DFT results

crystal & symmetry & system & theory & remark & result & measured \\
\hline
β-cristobalite SiO$_{2}$ & I$\bar{4}$2d, tetragonal & +2% [001] uniaxial strain, lateral dimensions fixed & PBE0@PBE & - & calculated minimum vertical band gap 8.293 eV & unstrained SiO2 (P42/mnm): optical gap = 8.75 eV (single crystal, 290 K, optical absorption threshold) \\
TiSe$_{2}$ & I4$_{1}$/amd, tetragonal & - & DFT (PBE) & doubtful & D(E) averaged from about 0.2 eV below to about 0.2 eV above E$_{F}$ 0.342 states/eV per atom & - \\
AlB2-type ScB$_{2}$ & - & +1.6% biaxial strain parallel to (10$\bar{1}$0) & CHGNet 0.3.0 (machine-learned potential) & - & frequency of the lowest Γ-point optical mode (negative values denote imaginary frequencies) 292.0 cm^-1 & - \\
B$_{2}$NP & P$\bar{4}$m2, tetragonal & ε_[001] = +4.5%, uniaxial & DFT (PBE) & - & calculated bandgap energy 0.63 eV & - \\